DFT results

compound  space group  system  functional  remark  result  experiment
tetragonal BaPbTi2O6  P4/mmm  -  PBEsol  -  formation energy -2.8 eV/atom  -
3R-CuInO2  -  +1.6% isotropic strain within the (11-20) plane  SevenNet-l3i5 (machine-learned potential)  -  volume 14 Å³/atom  unstrained CuInO2 (R-3m): volume 13.60 Å³/atom (diffraction)
tetragonal MnNi3N  P4/mmm  -  SevenNet-l3i5 (machine-learned potential)  -  formation energy -0.1 eV/atom  -
hexagonal HfZrWC  P-6m2  -  PBEsol  -  volume 16 Å³/atom  -
rhombohedral CoRhAl4  R-3m  -  LDA  -  calculated band gap 0.0 eV  -
monoclinic YSc4N5  C2/m  -1.5% isotropic strain within the (010) plane  PBE  -  volume 12 Å³/atom  -
monoclinic TiHfCN  Pm  uniaxially strained by -0.8% along [001]  r2SCAN  -  longest distance from Hf to its first shell of neighbours 2.295 Å; mean transverse strain 0.159 %  -
WMoO6  P4mm  +1.5% biaxial strain in the (001) plane  PET-MAD-S 1.6 (machine-learned potential)  without LO-TO splitting  highest zone-center phonon frequency 943 cm-1  -
cubic ThPt2  Fd-3m  -  MACE-MPA-0 (machine-learned potential)  -  formation energy -1.0 eV/atom  -
GaBi  Pm-3m  -  MACE-MPA-0 (machine-learned potential)  -  formation energy 0.1 eV/atom  -
m-ZrO2  -  -  PBEsol  -  volume 12 Å³/atom  volume 11.88 Å³/atom (diffraction)
tetragonal GeSb2Se2Te2  I-4m2  -  r2SCAN  -  volume 29 Å³/atom  -